First-principles data

DFT (PBEsol) predicts that Mo₂TaCN₂ (P6̄m2) has a volume of 10.2 Å³/atom.
PBE+U gives Cs2MnP2O7 (Cc) an energy of formation of -2.64 eV/atom.
HSE03 predicts that ScTaCl8 (P2) has a computed band gap of 2.87 eV.
Tersoff (force field) predicts that 19H-SiC has a volume of 10.4 Å³/atom. In experiments on it, the volume is 10.34 Å³/atom (diffraction).
DFT (PBEsol) gives PbMgLi₂ (Fm3̄m) (remark: without LO-TO splitting) a top optical phonon of 320 cm-1.
vdW-DF-cx predicts that WTiO₅ (Amm2) has a computed band gap of 0.00 eV.
r2SCAN meta-GGA predicts that FeNaF₃ (Cmcm) (remark: doubtful: it includes the strain energy of another functional's geometry) has an energy of formation of -2.63 eV/atom.
WC predicts that a sheet of ordered Hf₀.₅Zr₀.₅SSe (isotropic in-plane strain of +2%) has an ionization energy of 6.15 eV.
MACE-MPA-0 (machine-learned potential) predicts that SnZnAu₂O₄ (P3̄m1) has an energy of formation of -0.87 eV/atom.
DFT (PBEsol) gives TaLi₃O₄ (Pmn2₁) (remark: doubtful) a lattice constant c of 4.786 Å.
MACE-MPA-0 (machine-learned potential) predicts that RuPd2NiSi4 (Pm) (-2.4% uniaxial strain along [100]) has an energy relative to the unstrained cell of 5.338 meV/atom and a uniaxial stress, positive in tension of -5.190 GPa.
r2SCAN meta-GGA gives Pt₃W (I4/mmm) (biaxially strained by -0.75% in the (001) plane) (remark: without LO-TO splitting) a top optical phonon of 190 cm-1.
DFT (PBEsol) gives Mn3Pt (Pm-3m) (remark: not the ground state) a bulk modulus of 293 GPa.
DFT (PBEsol) gives Ga₃Al₂Sb₃Bi₂ (R3m) (biaxially strained by +1% in the (0001) plane) a strain normal to the (0001) plane of -0.539 %.
SevenNet-l3i5 (machine-learned potential) gives ZnIn2SnO6 (R-3) an elastic constant C44 of 44.76 GPa, a Poisson's ratio (Hill average) of 0.316, a longitudinal speed of sound in a polycrystal of 5.403 km/s, a transverse speed of sound in a polycrystal of 2.805 km/s and an elastic Debye temperature of 398.1 K.
GFN1-xTB (tight binding) gives Ge₅Si₇ (Cm) (biaxially strained by +1% in the (001) plane) a volume of 23.2 Å³/atom.